First-principles data

Formula & Space group & Case & Theory & Remark & Result & expt. \\
\hline
SrIr$_{2}$As$_{2}$ & I4/mmm & - & r2SCAN & - & formation enthalpy -0.70 eV atom⁻¹ & - \\
Al$_{3}$SiCN$_{3}$ & Pmn2$_{1}$ & - & r2SCAN & - & formation enthalpy -1.18 eV atom⁻¹ & - \\
AgFeS$_{2}$ & I-42d & temperature: 300 & Boltzmann equation in the hybrid HSE06 & - & average fractional linewidth Γ/ω at T = 300 K from the HSE06 phonon BTE 4.80 %; κ$_{C}$/(κ$_{P}$ + κ$_{C}$) at 300 K (phonon BTE, HSE06) 7.00 % & - \\
Ba$_{9}$La$_{2}$Ti$_{12}$O$_{36}$ & Cm & - & r2SCAN & without LO-TO splitting & maximum zone-center phonon frequency (no LO-TO splitting) 806 cm^-1 & - \\
Ni4Ge5Te3 & P-1 & - & r2SCAN & - & V/N 18.0 Å^3/atom & - \\
Mg5Te4S & I-4m2 & - & r2SCAN+rVV10 & - & V/N 30.9 Å^3/atom & - \\
Cu$_{2}$Be$_{13}$Te$_{14}$ & Pm & - & r2SCAN & - & formation enthalpy -0.40 eV atom⁻¹ & - \\
Ca3Ga2Si3O12 & Ia-3d & - & r2SCAN & - & V/N 10.8 Å^3/atom & volume 10.85 Å³/atom (diffraction) \\
SrCaNi$_{2}$H$_{6}$ & P4/nmm & - & r2SCAN & - & net magnetic moment μ 0.00 μB/atom & - \\
Sr$_{3}$AgHBrF$_{3}$ & Imm2 & - & r2SCAN & - & electron effective mass in the lightest direction 0.45 m_e; CB to CB+1 separation ΔE at the CBM k-point 1.27 eV; smallest vertical gap to the next band up among states near the conduction band edge 1.15 eV; splitting between the spin-up and spin-down conduction band minima 0.00 eV; lowest hole effective mass in any crystal direction 0.60 m_e; energy separation to the next band at the valence band maximum 2.93 eV & - \\
Ce$_{3}$Be$_{3}$Cr$_{2}$O$_{12}$ & Ia-3d & - & r2SCAN+U & - & V/N 10.6 Å^3/atom & - \\
Hf$_{2}$Co$_{7}$ & Fmmm & - & r2SCAN & - & net magnetic moment μ 1.08 μB/atom & - \\